DFT results

Calculations on LiNbN₂ [Pc, No. 7] with r2SCAN meta-GGA yield a net moment of 0.00 μB per atom.

Calculations on YF₃ (yttrium(III) fluoride) [Pm3̄m, No. 221] with r²SCAN+rVV10 yield a volume of 20.5 Å³ per atom. Measurements on YF3 (Pnma) find a volume of 11.95 Å³/atom (diffraction).

Calculations on CsP2ON3 [Imma] with r²SCAN+rVV10 yield a net moment of 0.00 μB per atom.

With the learned potential PET-OMATPES, at its own relaxed structure and not DFT's, we obtain for KPb2GdTe4 [I4/mmm] a volume in a learned potential, at its own relaxed structure of 34.97 Å³ per atom, a formation energy in a learned potential, at its own relaxed structures of -1.033 eV per atom and an energy above rivals in a learned potential, at its own relaxed structures of 74 meV per atom.